First-principles data

Formula; Space group; System; Functional; Remark; Result; experiment
double perovskite LiNd₂OsO₆; -; -; HSE06; 4f levels left out; calculated smallest valence-to-conduction band separation at the same k-point 2.42 eV; -
MgNi2CoO6; R3; -; r2SCAN+U; -; calculated smallest valence-to-conduction band separation at the same k-point 1.32 eV; -
Ag3ScGeO5; Cm; -; r2SCAN; -; calculated smallest valence-to-conduction band separation at the same k-point 1.44 eV; -
Cu₂ZnSiSeS₃; #8; -; HSE06; -; "calculated smallest valence-to-conduction band separation at the same k-point 2.28 eV; calculated band gap in the presence of spin-orbit coupling 2.27 eV"; -
GaAlO3; R3c; -; r2SCANh; -; "calculated smallest valence-to-conduction band separation at the same k-point 5.94 eV; density 5.37 g cm⁻³; decomposition energy (negative if stable) 15 meV atom⁻¹"; GaAlO3 (alloy, R-3c): band gap = 6.45 eV (film, XPS energy-loss onset)
La2HfO5; C2/c; -; HSE06; -; "calculated smallest valence-to-conduction band separation at the same k-point 5.30 eV; calculated band gap in the presence of spin-orbit coupling 5.09 eV"; -
Sr₁₂Pb₄Po₃Te₁₃; #166; -; HSE06; -; calculated smallest valence-to-conduction band separation at the same k-point 1.10 eV; -
CaYNiF7; P21; -; r2SCAN+U; -; calculated smallest valence-to-conduction band separation at the same k-point 5.01 eV; -
CHBNF3; Pnma; -; HSE06+D3; -; "calculated smallest valence-to-conduction band separation at the same k-point 9.15 eV; density 1.81 g cm⁻³; decomposition energy (negative if stable) 233 meV atom⁻¹"; -
YBiIn₂O₆; #139; -; r2SCAN+rVV10; -; calculated smallest valence-to-conduction band separation at the same k-point 3.33 eV; -
CaCu₃Tc₄O₁₂; #204; -; r2SCAN+U; -; calculated smallest valence-to-conduction band separation at the same k-point 0.87 eV; -
MgReN3; Ama2; -; HSE06; -; calculated smallest valence-to-conduction band separation at the same k-point 2.68 eV; -
Be4AlO4N; Imm2; -; HSE06; -; calculated smallest valence-to-conduction band separation at the same k-point 5.26 eV; -
NbMoO₄; #109; -; r2SCAN+U; -; calculated smallest valence-to-conduction band separation at the same k-point 1.66 eV; -
Cd₃SeS₂; #43; -; HSE06; -; calculated smallest valence-to-conduction band separation at the same k-point 1.89 eV; -
Ag₂MgSnS₄; #111; -; HSE06; -; "calculated smallest valence-to-conduction band separation at the same k-point 1.59 eV; calculated band gap in the presence of spin-orbit coupling 1.58 eV"; -
ZnSbCl7; C2; -; r2SCAN+rVV10; -; calculated smallest valence-to-conduction band separation at the same k-point 2.13 eV; -
MgZnTc2O6; R3; -; HSE06; -; calculated smallest valence-to-conduction band separation at the same k-point 2.93 eV; -
La₄Fe₆O₁₅; #8; -; HSE06; -; "calculated smallest valence-to-conduction band separation at the same k-point 3.28 eV; density 5.50 g cm⁻³; decomposition energy (negative if stable) 52 meV atom⁻¹"; -
K2NiF4-type Ba₂ZrS₄; -; -; HSEsol; -; "calculated smallest valence-to-conduction band separation at the same k-point 1.41 eV; calculated band gap in the presence of spin-orbit coupling 1.25 eV; density 4.33 g cm⁻³; decomposition energy (negative if stable) -2 meV atom⁻¹"; -
Sr2CdAs2; Cmc21; -; HSE06; -; calculated smallest valence-to-conduction band separation at the same k-point 1.25 eV; -
rock salt beryllia; -; -; HSE06; -; calculated smallest valence-to-conduction band separation at the same k-point 10.64 eV; BeO (P63mc): band gap = 10.6 eV
MgV2Se3; P-6m2; -; HSE06; -; calculated smallest valence-to-conduction band separation at the same k-point 3.00 eV; -
CuCrZrS₄; #91; -; HSE06; -; calculated smallest valence-to-conduction band separation at the same k-point 1.11 eV; -
Si₂CO₆; #141; -; r2SCAN; -; calculated smallest valence-to-conduction band separation at the same k-point 6.54 eV; -
Cs₄SiI₃; #217; -; SCAN; -; calculated smallest valence-to-conduction band separation at the same k-point 1.74 eV; -
K₂TlInO₄; #166; -; HSE06; -; "calculated smallest valence-to-conduction band separation at the same k-point 2.56 eV; calculated band gap in the presence of spin-orbit coupling 2.52 eV"; -
NaAgSc₂Se₄; #166; -; HSE06; -; calculated smallest valence-to-conduction band separation at the same k-point 2.77 eV; -
Ag₂ZnSnS₃; #40; -; r2SCAN+rVV10; -; calculated smallest valence-to-conduction band separation at the same k-point 0.95 eV; -
Ag(BF₄)F; #85; -; HSE06; -; calculated smallest valence-to-conduction band separation at the same k-point 2.90 eV; -
Sr₅GeAs₂; #36; without spin polarization; r2SCAN; -; calculated smallest valence-to-conduction band separation at the same k-point 0.08 eV; -
HgAlSiSb₃; #20; -; r2SCAN+rVV10; -; calculated smallest valence-to-conduction band separation at the same k-point 0.54 eV; -